Computed values

Crystal; Space group; Case; Method; Remark; Result; experiment
LaPd2Al3; P6/mmm; -; PET-OMat-S (machine-learned potential); without LO-TO splitting; ω_max(Γ) 383 cm⁻¹; -
cubic perovskite RbZnF3; Pm-3m; (110) plane strained biaxially by +1%; r2SCAN meta-GGA; -; calculated E_gap 4.53 eV; -
Ag4AuCuSn2; Amm2; on the lattice of Ni4AuCuSn2; DFT (PBE); -; density of states within about 0.2 eV of the Fermi energy 0.226 states/eV per atom; -
SnSi4Ge5; Cm; -; DFT (PBE); doubtful; electron effective mass 0.18 mₑ; -
Lu5Sn3; P63/mcm; -; r2SCAN meta-GGA; -; compression modulus 73 GPa; -
Hg2Zn2Se2TeS; P3m1; -; Stillinger-Weber (force field); -; lowest Γ-point phonon frequency excluding acoustic modes (imaginary reported as negative) 34.82 cm⁻¹; -
TiPdSi; F222; -; r2SCAN meta-GGA; doubtful: it includes the strain energy of another functional's geometry; formation enthalpy -0.40 eV/atom; -
CsAlSeTe; Fmmm; ε_[010] = +1.5%, uniaxial; PET-MAD-S 1.6 (machine-learned potential); -; atomic volume 34.8 Å3/atom; -
SrMnBi2; I-4m2; -; MACE-MPA-0 (machine-learned potential); -; atomic volume 30.5 Å3/atom; SrMnBi2 (I4/mmm): volume 30.32 Å³/atom (diffraction)
Ba3Ti2SnO9; Pmm2; -; DFT (PBE); -; first-shell Sn bond distance (max.) 2.121 Å; -
orthorhombic PVO4; Cmcm; ε_[100] = -3.6%, uniaxial; PBEsol0; not the ground state; maximum local spin moment 1.532 μ_B; PVO4 (Cmcm): ordered moment 0.8 μB (for V, at 2 K, by neutron diffraction, on a powder)
TiMoSe2Te2; -; sheet, lattice fixed to that of WMoSe2Te2; HSE03; -; calculated E_gap 0.00 eV; -
MnCoOS; Cm; -; PBE+U; -; maximum local spin moment 4.407 μ_B; -
Cs2Li2SiO4; P-1; (100) plane strained biaxially by -1.2%; PET-OMat-S+D3(BJ) (machine-learned potential); -; atomic volume 15.7 Å3/atom; -
ordered PbZr0.5Ti0.5O3; P4mm; -; DFT (PBEsol); without LO-TO splitting; ω_max(Γ) 786 cm⁻¹; -
ordered InSe0.5S0.5; R3m; sheared by +1.12% between the [1-100] and [0001] axes; DFT-LDA; -; lowest Γ-point phonon frequency excluding acoustic modes (imaginary reported as negative) 42.50 cm⁻¹; -
dhcp Al; P63/mmc; -; DFT (PBEsol); without LO-TO splitting; ω_max(Γ) 315 cm⁻¹; -
ordered Ga0.8Al0.2P; I-4m2; -; DFT (PBE); -; "vt (polycrystal) 3.705 km/s; ΘD (elastic) 444.0 K"; -
ordered Ge0.75Si0.25O2; P2/m; biaxially strained by +2% in the (100) plane, cell otherwise fixed; GW (G0W0@PBE); -; calculated E_gap 3.86 eV; -
ordered Al0.5Ga0.5Sb; P4/mmm; -; DFT (PBEsol); -; formation enthalpy 0.03 eV/atom; -
CdAl; R-3m; -; r2SCAN meta-GGA; -; "density of states within about 0.2 eV of the Fermi energy 0.343 states/eV per atom; mean Fermi velocity ⟨vF⟩ 13.67 10⁵ m/s"; -
rutile-type FeF2; -; sheared by +2.25% between the [110] and [001] axes; r²SCAN+rVV10; -; calculated E_gap 1.26 eV; -
Cd2SnMgO4; P4mm; -; r²SCAN+D3(BJ); -; formation enthalpy -1.46 eV/atom; -
HfTi3AlN3; P-6m2; -; DFT (PBE); -; density of states within about 0.4 eV of the Fermi energy 0.293 states/eV per atom; -
paraguanajuatite (Bi2Se3); -; biaxially strained by +3% in the (0001) plane, cell otherwise fixed; PET-OMat-S+D3(BJ) (machine-learned potential); -; lowest Γ-point phonon frequency excluding acoustic modes (imaginary reported as negative) 37.96 cm⁻¹; -
ordered Zn2Ge0.5Si0.5O4; I-4; ε_[001] = -0.75%, uniaxial; rigid-ion Morse (force field); -; atomic volume 11.7 Å3/atom; -
hexagonal Na3Sb; P63/mmc; -; DFT-LDA; -; directional harmonic mean hole mass ⟨1/mh*⟩⁻¹ 0.202 mₑ; -
Y4Pd4AlBi; P4/m; +3% axial strain along [100] at fixed cross-section; MACE-MPA-0 (machine-learned potential); -; "ΔE vs. the undeformed cell 6.327 meV atom⁻¹; applied uniaxial stress (σ > 0 for tension) 2.904 GPa"; -
In2GaAsSb2; P3m1; -; PET-OMat-S (machine-learned potential); -; compression modulus 41 GPa; -
η-Hf3N2; -; -; LDA (VWN)+SOC; -; density of states within about 0.2 eV of the Fermi energy 0.334 states/eV per atom; -
Ru2NiAg; R-3m; -; DFT (PBEsol); -; formation enthalpy 0.36 eV/atom; -
Mg3Zn4O7; Imm2; -; MACE-MPA-0+D3(BJ) (machine-learned potential); -; atomic volume 12.0 Å3/atom; -